DFT results

compound	space group	system	functional	remark	volume [A^3/atom]	observed
orthorhombic Bi2GeO5	Cmc21, no. 36	-3.6% [010] uniaxial strain	r²SCAN	-	14.4	unstrained Bi2GeO5 (Cmc21): volume = 14.46 Å³/atom (diffraction)
tetragonal VIr3	I4/mmm, no. 139	-	PBEsol	-	13.7	VIr3 (Pm-3m): volume = 13.83 Å³/atom (diffraction)
orthorhombic lanthanum manganite	-	-	PET-OMat-S (machine-learned potential)	-	12.7	volume = 12.24 Å³/atom (298 K, diffraction)
rhombohedral Hg2SSe	R3m, no. 160	R3m ordered phase, 38% dissimilar pairs	PET-OMat-S (machine-learned potential)	-	28.9	-
spinel magnesium indium selenide	-	-	rev-vdW-DF2	-	26.3	-
monoclinic Mg8Pt4Pd2ZnCu	P2/m, no. 10	-	HSE06	-	15.8	-
monoclinic C3IN	P21/m, no. 11	pressurized to 3 GPa	r2SCAN+D3(BJ)	-	17.3	-
TiP-type HfAs	P63/mmc, no. 194	-	LAK	-	20.2	-
tetragonal Sr2RhCoSi2	P-4m2, no. 115	+1.2% biaxial strain parallel to (001)	PET-OMat-S (machine-learned potential)	-	23.7	-
CHBr3	P63	at 3 GPa	r2SCAN+D3(BJ)	-	19.9	-
orthorhombic Ti2V2CN3	Cmmm, no. 65	-	PBEsol	-	9.0	-
tetragonal CuGa2Te4	I-42m, no. 121	initial structure Fmm2	HSE06	-	29.4	-
orthorhombic TaNbN2	Imm2, no. 44	-	PET-OMAD-S+D3(BJ) (machine-learned potential)	-	10.4	-
tetragonal Cs2InF5	P4/mmm, no. 123	+0.75% biaxial strain parallel to (001)	GAM	-	25.3	-
hexagonal FeCo4Pt	P6/mmm, no. 191	-	PET-OMat-S (machine-learned potential)	-	12.0	-
monoclinic MnFe4Pt3	Pm, no. 6	+2% biaxial strain parallel to (001)	r²SCAN	doubtful: the cells may differ in a second way, such as a distortion that only some of them made, so their differences needn't come from the stated change	14.0	-
ThCr2Si2-type BaRh2As2	I4/mmm, no. 139	+1% [001] uniaxial strain	PET-MAD-S 1.6 (machine-learned potential)	-	21.6	-
UGa	P-6m2	-	LDA	-	17.6	UGa (Cmcm): volume = 21.03 Å³/atom (diffraction)
trigonal Zr2HfSn2Se10	P3m1, no. 156	-	r2SCAN+rVV10	-	25.9	-
monoclinic PbSi6CGe6	Cm, no. 8	-0.5% biaxial strain parallel to (001)	PET-OMAD-S (machine-learned potential)	-	20.0	-
Ti10B5CSi4	Pm	+0.5% uniaxial strain along [100]	PBEsol	-	13.0	-
orthorhombic CrAl2	Pnma, no. 62	without spin polarization	PBEsol	-	13.5	-
K2TlPO4	Imm2	-	HSE06	-	17.7	-
MnFe6Ge6	P6/mmm	-	r²SCAN	-	13.6	-